## tetragonal Al2GeNi2Ta in I4/mmm, #139
HSEsol results
cell volume per atom: 13.0 Å^3/atom

## orthorhombic Se8TaW3 in Pmm2, #25
rev-vdW-DF2 results
cell volume per atom: 20.9 Å^3/atom

## tetragonal Sb2Zn in P43212, #96
GGA-PBEsol results
cell volume per atom: 30.5 Å^3/atom

## trigonal ClH2K3 in P-3m1, #164
vdW-DF3-opt1 results
cell volume per atom: 24.1 Å^3/atom

## orthorhombic Au6MgZn5 in Immm, #71
r²SCAN results
cell volume per atom: 15.9 Å^3/atom

## monoclinic CdCuGaS3 in Cm, #8
HSEsol results
cell volume per atom: 20.3 Å^3/atom

## monoclinic AlAu6Pd2 in C2/m, #12
GGA-PBEsol results
cell volume per atom: 16.1 Å^3/atom

## CoNi3GeSi3 in R3
GGA-PBEsol results
cell volume per atom: 11.3 Å^3/atom

## fluorite-type PtSn2 in Fm-3m
GGA-PBEsol results
cell volume per atom: 22.5 Å^3/atom
measured: volume = 22.25 Å³/atom (diffraction)

## tetragonal NbO8Sc2Ta in I-4, #82
GGA-PBEsol results
cell volume per atom: 10.7 Å^3/atom

## gamma′-GaSe
PBEsol+D3 results
cell volume per atom: 23.8 Å^3/atom
measured: GaSe (P63/mmc): volume = 24.13 Å³/atom (diffraction)

## triclinic Ba4Ge3O12Sn in P1, #1
HSE results
cell volume per atom: 17.5 Å^3/atom

## monoclinic Bi3SbTe6 in P21/m, #11
GGA-PBEsol results
cell volume per atom: 34.2 Å^3/atom

## orthorhombic CuGe4La2NiRu2 in C222, #21
HSE results
cell volume per atom: 18.2 Å^3/atom

## monoclinic GeN8Si4Sn in Pm, #6
MACE-MPA-0 (machine-learned potential) results
cell volume per atom: 11.9 Å^3/atom

## rhombohedral Al2NaO6Ta in R-3, #148
N12 results
cell volume per atom: 10.8 Å^3/atom